Calculations on Cu2MgO4 [P-1, No. 2] with r²SCAN+rVV10 yield an energy of formation of -1.27 eV per atom. Calculations on the (010) surface of Hf2Ga3Bi [Cmcm, No. 63] with DFT (r2SCAN) yield a surface energy of 0.59 J/m². Calculations on FeOCl [Pca21] with a learned potential, on a structure that the potential relaxed and DFT didn't yield a volume by a learned potential, on a structure that it relaxed and DFT didn't of 20.19 Å³ per atom, a formation energy by a learned potential, on a structure that it relaxed and DFT didn't of -1.368 eV per atom and an energy above rivals by a learned potential, on a structure that it relaxed and DFT didn't of 89 meV per atom. Experiment gives FeOCl (Pmmn) a volume of 16.47 Å³/atom (diffraction). Experiment gives FeOCl (orthorhombic) a formation enthalpy of -410 kJ/mol. With r²SCAN+rVV10, we obtain for the (011) surface of epsilon-Au3In (remark: perhaps lowered by a distortion) a surface energy of 1.02 J/m². With r²SCAN with broken-symmetry determinants, we obtain for the NV⁻ defect in diamond containing 2.5% carbon-13 and strained by (+1, +1, +1)% a zero-spin state above the triplet of 0.28 eV. Calculations on FeCoGa2 [I4/mmm] with DFT (r2SCAN) yield a net moment of 0.00 μB per atom. With DFT (r2SCAN), we obtain for CsBi2F7 [Pmmn, No. 59] (no spin) a density of 5.91 g/cm³ and a cohesive energy of 3.84 eV/atom. With hybrid DFT (HSE06), we obtain for double perovskite Ba2InSbO6 a calculated least direct gap of 2.74 eV. Calculations on ScRe2SiC [Cmcm, No. 63] with DFT (r2SCAN) yield a volume of 14.9 Å³ per atom. Calculations on the (110) surface of half-Heusler LuPdBi with r²SCAN+rVV10 yield a surface energy of 1.33 J/m². Calculations on Sr3O(CO4) [Pnma, No. 62] with DFT (r2SCAN) yield a static permittivity that screens a point charge of 12.4. With DFT (r2SCAN), we obtain for MgRh3Te6 [Pc, No. 7] an energy of formation of -0.45 eV per atom. With VASP (PBE), we obtain for the Si-polar (111) surface of zinc-blende SiC at +2.5% applied strain with NC grafted on two-thirds of the sites and CF3 on the rest a grafting energy of 1.22 eV per site, an ionisation potential of 8.88 eV and an electron affinity of 7.68 eV. With DFT (r2SCAN), we obtain for CaIr2B2 [Fddd, No. 70] an energy of formation of -0.78 eV per atom. Calculations on the (100) surface of GeSi9C10 [Cm, No. 8] with G0W0 from r²SCAN, with the vacuum from r²SCAN yield an ionisation energy by G0W0 at the most stable face of 6.49 eV and an electron affinity by G0W0 of 3.05 eV. Calculations on Nb on the W site (Nb_W) in BiCuW2O8 [C2/c, No. 15] with r²SCAN, against HSE06's band edges yield a defect's acceptor level, above the valence-band top of 0.93 eV and a defect's deepest level, from the nearer band edge of 0.93 eV.